Calculated properties

- La6AlInN2 in Fm-3m, No. 225: optB88-vdW formation energy -0.90 eV per atom
- GaAl2PSb2 in Cm: PBEsol lowest zone-center optical phonon frequency (negative if imaginary) 59.08 cm^-1, average κ_L at 300 K 21.11 W/mK, isotopically pure lattice thermal conductivity κ_pure at 300 K, averaged over x, y and z 21.51 W/mK
- zinc silicon nitride in R3m, No. 160: SevenNet-l3i5+D3(BJ) (machine-learned potential) incompressibility 197 GPa
- MgZn2O3 in I-4m2, No. 119, uniaxial strain ε = +3% along [001]: PBEsol C13 119.6 GPa, C33 171.3 GPa, C44 66.17 GPa, energy difference ΔE with respect to the unstrained lattice 1.707 meV per atom, longitudinal stress in uniaxial tension (+) or compression (−) 1.800 GPa, Voigt-Reuss-Hill Poisson ratio ν_VRH 0.362
- WMoN in R3m, No. 160: r2SCAN electron-phonon resistivity at 300 K 34.8 μΩ cm
- B1 cesium chloride: PBEsol Voigt–Reuss–Hill shear modulus 6.71 GPa, Hill-averaged Young's modulus 17.49 GPa, C11 34.36 GPa, C12 5.05 GPa, C44 3.73 GPa [experiment: CsCl (cubic, Pm-3m): shear modulus = 10 GPa (293 K, polycrystal average from single-crystal data), Young's modulus = 25 GPa (polycrystal, 293 K)]
- WRu2Al in Fm-3m, No. 225: PBEsol V/N 14.0 Å^3/atom
- fluorite-type lanthanum dihydride, +3% (001) biaxial strain: PBEsol (remark: without LO-TO splitting) ω_max(Γ) 938 cm^-1
- wurtzite gallium nitride, -0.75% (0001) biaxial strain: PET-MAD-S 1.6 (machine-learned potential) average κ_L at 300 K 222.7 W/mK, in-plane (⊥ c) lattice thermal conductivity at 300 K 224.6 W/mK, lattice thermal conductivity in the c direction at 300 K 219.1 W/mK, isotopically pure lattice thermal conductivity κ_pure at 300 K, averaged over x, y and z 303.3 W/mK [experiment: GaN (P63mc): thermal conductivity = 2 W/(cm K) (single crystal, 1e+18 carriers per cm³, in the basal plane, 298 K, n-type, laser flash); unstrained GaN (P63mc): thermal conductivity = 200 W/(m K) (along c); unstrained GaN (wurtzite, P63mc): thermal conductivity = 2 W/(cm K)]
- WNb2CN2 in P-6m2, No. 187: PBE V/N 10.9 Å^3/atom
- lutetium nitride in Fm-3m, No. 225: PBEsol (remark: without LO-TO splitting) ω_max(Γ) 235 cm^-1 [experiment: LuN (Fm-3m): highest zone-centre phonon = 273 cm⁻¹ (film, far-infrared FTIR)]
- zinc germanium nitride in R-3m, No. 166: PBE+D3(BJ) electron effective mass m* 0.41 m₀
- ZrCoP in F-43m, No. 216: PBEsol (remark: doubtful) electron effective mass m* 2.57 m₀
- AlGa2N2P in I-4m2, No. 119: SevenNet-0 (machine-learned potential) lowest zone-center optical phonon frequency (negative if imaginary) 103.4 cm^-1
- TaNbC2 in P-3m1, No. 164: SevenNet-0 (machine-learned potential) V/N 11.9 Å^3/atom
- W in P6/mmm: r2SCAN density of electronic states g(E) within roughly 0.2 eV on either side of the Fermi level 1.246 states/eV per atom, mean carrier speed at the Fermi energy 3.690 10⁵ m/s, isotropically averaged Drude plasma energy 6.529 eV, intraband plasma frequency ω_p (E ∥ ab) 5.372 eV, c-axis Drude plasma frequency 8.375 eV, direction-averaged ρλ 5.662 10⁻¹⁶ Ω m² [experiment: W (Im-3m): plasma energy = 7 eV (infrared surface-wave interferometry), plasma energy = 6.41 eV (Drude fit by eye to infrared optical constants), plasma energy = 6.2 eV (295 K, Drude fit), product of resistivity and mean free path = 10.1 10⁻¹⁶ Ω m² (film, by Fuchs' model, Fuchs-Sondheimer fit of resistivity against thickness)]
- zinc-blende GaAs in F-43m, at 3 GPa: WC V/N 22.3 Å^3/atom [experiment: GaAs (F-43m) at ambient pressure: volume = 22.59 Å³/atom (diffraction)]
- cubic aluminum arsenide, -0.75% (001) biaxial strain: MACE-MPA-0 (machine-learned potential) V/N 23.2 Å^3/atom [experiment: unstrained AlAs (F-43m): volume = 22.67 Å³/atom (diffraction)]
- WC-type molybdenum phosphide, +4.5% (10-10) biaxial strain: r2SCAN density of electronic states g(E) within roughly 0.2 eV on either side of the Fermi level 0.400 states/eV per atom, mean carrier speed at the Fermi energy 6.033 10⁵ m/s, isotropically averaged Drude plasma energy 5.229 eV, direction-averaged ρλ 11.99 10⁻¹⁶ Ω m², energy difference ΔE with respect to the unstrained lattice 80.38 meV per atom, mean biaxial stress (tension positive) 18.69 GPa
- cubic boron arsenide, external pressure of 4 GPa: GFN1-xTB (tight binding) calculated band gap E_g 1.20 eV [experiment: BAs (cubic, F-43m) at ambient pressure: band gap = 1.81 eV]
- VWSi4 in Cmmm: PET-OMat-S (machine-learned potential) Voigt–Reuss–Hill shear modulus 140.9 GPa, Hill-averaged Young's modulus 339.1 GPa, Voigt-Reuss-Hill Poisson ratio ν_VRH 0.203, v_L (polycrystal) 7.248 km/s, isotropic aggregate V_S 4.424 km/s, elastic Debye temperature θ_D 613.3 K
- CaCd2Sb2 in P-3m1, No. 164: PBE0@PBE (remark: doubtful: the step to a band edge, which was taken from another method's bands, may not hold here) calculated lowest direct bandgap 1.200 eV
- Ba2ClF3 in Pn-3m, No. 224: LDA (remark: doubtful: the cell and its end members may not have kept one structure) alloy formation enthalpy from the Fm-3m parent compounds BaF2 and BaCl2 194.8 meV per atom
- barium carbonate in R3m, No. 160, uniaxially strained by +4.5% along [0001], zero transverse strain: GW (G₀W₀@PBE) calculated band gap E_g 6.72 eV